Simulation summary

Crystal  Space group  System  Method  Remark  Result  observed
SnGe3Si2N8  Pm  +2.4% biaxial strain in the (001) plane  PBE  -  computed band gap 1.81 eV  -
Cd2MgSe6Zn3  P31m  -  PET-OMat-S+D3(BJ) (machine-learned potential)  -  formation energy -0.69 eV per atom  -
HfNbSi2O8  I-4  -  PBEsol  doubtful  density of states within about 0.4 eV of the Fermi level 0.238 states/eV per atom  -
Cd2SSe  P-4m2  -  SevenNet-0 (machine-learned potential)  -  lowest optical phonon at the zone centre (negative if imaginary) 49.75 cm⁻¹  -
PdTh2  I4/mcm  with the lattice vectors of Th2Cu  r²SCAN  without LO-TO splitting  highest zone-center phonon 170 cm⁻¹  -
Pb2Pt3STe  R3m  -  PET-OMAD-S (machine-learned potential)  doubtful: it relaxed to a cell whose proportions differ from the given one's by over 8%  formation energy -0.24 eV per atom  -
CoFeNiPt  Pmmm  -  WC  -  magnetic moment 1.39 μB per atom  Fe0.25Co0.25Ni0.25Pt0.25 (alloy, Fm-3m): saturation moment per atom = 1.464 μB (magnetization isotherm at 50 K)
CaCl4Zn  -  2D sheet, in-plane ε_xx = ε_yy = +1.5%  r²SCAN  -  electron affinity 3.70 eV  -
AlGaHfMoO8  Cm  +2.4% biaxial strain in (010), no Poisson relaxation  r²SCAN  doubtful  electron effective mass 2.21 electron masses  -
AlGa2O6Sc  R3  biaxial ε_∥ = -1%, (0001) plane  PBEsol  -  computed band gap 4.28 eV  -
S6Sn2Ti  -  2D sheet  HSE03  -  electron affinity 5.71 eV  -
zinc blende InSb  -  under uniaxial strain of +0.5% in the [111] direction  PET-MAD-S 1.6 (machine-learned potential)  -  volume 35.1 Å³ per atom  unstrained InSb (F-43m): volume = 33.85 Å³/atom (diffraction)
SrMg2P2  P-3m1  -  PBEsol  -  hole mass (harmonic mean over directions) 0.332 m_e  -
GeN8Si5  Pm  [100] axis strained by +1.5%, remaining dimensions unchanged  GFN1-xTB (tight binding)  -  computed band gap 4.81 eV  -
InO4ScZn  R3m  -  PBEsol  -  elastic constant C13 95.64 GPa; elastic constant C33 225.4 GPa; elastic constant C44 52.18 GPa  -
Zn6S3Te2Se  P31m  -  PBEsol  -  electron effective mass 0.12 electron masses  -
CoMnNi3Pd3  P-4m2  biaxial ε_∥ = +3%, (100) plane  PBEsol  -  volume 12.6 Å³ per atom  -
HgMn2Te3  Imm2  -  PET-OMat-S (machine-learned potential)  not the ground state  volume 33.4 Å³ per atom  -
Al4CoNiPt2  I4mm  biaxial ε_∥ = -2%, (001) plane  PET-OMat-S (machine-learned potential)  -  volume 13.3 Å³ per atom  -
rutile-type O2W  -  +1.6% biaxial strain in (001), no Poisson relaxation  PBEsol  -  density of states within about 0.2 eV of the Fermi level 0.289 states/eV per atom; energy relative to the unstrained cell 12.99 meV/atom; mean in-plane stress, positive in tension 11.84 GPa  -
LiNaS  P6_3/mmc  -  PBEsol  -  formation energy -1.17 eV per atom  -
K2MnF4  I4/mmm  -  r2SCAN+rVV10  doubtful  hole mass (harmonic mean over directions) 7.854 m_e  -
GaSe  -  2D sheet, uniaxial ε = +0.5% along the shortest lattice translation  r²SCAN  -  mean distance to the nearest neighbour 2.452 Å; height between the outermost atoms 4.748 Å; shortest distance from Se to its first shell of neighbours 2.463 Å; longest distance from Se to its first shell of neighbours 2.467 Å; transverse strain in the plane -0.124 %  -
MoS3SeW  P3m1  biaxial ε_∥ = -1.5%, (0001) plane  HSE06@PBE  -  computed smallest direct gap 2.049 eV  -
CrNiHgZn  P4mm  at 8 GPa  PBE  -  magnetic moment 0.88 μB per atom  -
O6PbSnZr2  P4/mmm  -  LAK  doubtful: it includes the strain energy of another functional's geometry  formation energy -2.69 eV per atom  -
GeSi2  Cm  -  HSE06@PBE  -  computed smallest direct gap 1.575 eV  -
SSeW  P-6m2  -  PBE0@PBE  -  computed band gap 1.51 eV  SSeW (P3m1): optical gap = 1.84 eV (film, 1 layer, photoluminescence band centre)
Ge2HfSi2Ti3  Pm  under uniaxial strain of -3.6% in the [100] direction  PBE  -  longest distance from Ti to its first shell of neighbours 2.906 Å; mean transverse strain 0.951 %  -
Ag2Mg  Cmcm  -  PET-OMat-S (machine-learned potential)  -  formation energy -0.19 eV per atom  -
GeMn2Si  P2_1  +3.38% shear deformation between [100] and [010]  r²SCAN  -  magnetic moment 1.03 μB per atom  unstrained MnSi0.5Ge0.5 (alloy, B20 cubic chiral, P213): saturation moment per atom = 0.5 μB (high-field magnetization)
PbMgSe2  P3m1  at 2 GPa  HSE06@PBE  -  computed band gap 1.48 eV  -